Task: estimate the PBEsol result for CoHfMoTi (space group P4mm, #99).
Answer: formation energy -0.23 eV/atom

Q: What does PBEsol give for AlMn$_{2}$W (space group P4/mmm, #123)?
A: The formation energy is -0.19 eV/atom.

Q: What does PBEsol give for Nb$_{8}$Re (space group I4/mmm, #139)?
A: The density of states within about 0.2 eV of the Fermi level is 1.091 states/eV per atom, the shear modulus (Hill average) is 38.94 GPa, the Young's modulus (Hill average) is 109.7 GPa, the elastic constant C11 is 292.3 GPa, the elastic constant C12 is 143.3 GPa and the elastic constant C13 is 159.8 GPa.

Q: What does PBEsol give for NbReSe$_{8}$Ta$_{2}$ (space group Pmm2, #25) (remark: doubtful: it includes the strain energy of another functional's geometry)?
A: The formation energy is -0.73 eV/atom.

Task: estimate the HSE06 result for Al5PtNi2 (space group I4/mmm).
Answer: formation energy -0.65 eV/atom

Task: estimate the PBEsol result for LaRu12B6 (space group R-3m).
Answer: volume 12.3 Å³/atom

Task: estimate the PBEsol result for H$_{4}$MnNP$_{3}$S$_{6}$ (space group R3, #146).
Answer: lowest optical phonon at the zone centre (negative if imaginary) 86.83 cm⁻¹

Q: What does r2SCAN give for AlB$_{2}$InN$_{4}$ (space group I$\bar{4}$2m, #121)?
A: The shear modulus (Hill average) is 146.3 GPa, the Young's modulus (Hill average) is 366.1 GPa, the elastic constant C11 is 367.8 GPa, the elastic constant C12 is 174.3 GPa and the elastic constant C13 is 166.9 GPa.

Q: What does PBEsol+DMFT give for CoRuSi (space group P4/nmm, #129)?
A: The largest lasting moment of a d shell in the paramagnet is 0.300 μB, the largest instantaneous moment of a d shell is 1.497 μB and the mass enhancement of the quasiparticles is 1.458.

Task: estimate the r2SCAN result for WY$_{2}$ (space group I4/mmm, #139) (4 GPa).
Answer: lowest optical phonon at the zone centre (negative if imaginary) 103.0 cm⁻¹

Q: What does MS2 give for Mg4PdHg2 (space group R-3m) (on the lattice of Mg4PdZn2)?
A: The theoretical band gap is 0.00 eV.

Q: What does MS0 give for Co$_{5}$NiS$_{8}$ (space group F$\bar{4}$3m, #216)?
A: The density of states within about 0.4 eV of the Fermi level is 0.579 states/eV per atom.

Q: What does PBEsol give for beta-tridymite silica?
A: The mean electron effective mass is 0.58 m_e.
In experiments on SiO2 (amorphous), the electron mass is 0.5 m_e (film, tunnelling effective mass, thermally grown thin oxide, Fowler-Nordheim tunnelling).

Task: estimate the r2SCAN result for ε-Ti2N (space group P42/mnm) (-1.2% biaxial strain in the (110) plane).
Answer: volume 12.1 Å³/atom
In experiments on unstrained Ti2N (P42/mnm), the volume is 12.37 Å³/atom (diffraction).

Q: What does HSE06 give for MoRuAl (space group P-6m2)?
A: The theoretical band gap is 0.00 eV.

Q: What does r2SCAN+D3(BJ) give for At$_{3}$P (space group R$\bar{3}$, #148)?
A: The volume is 41.0 Å³/atom.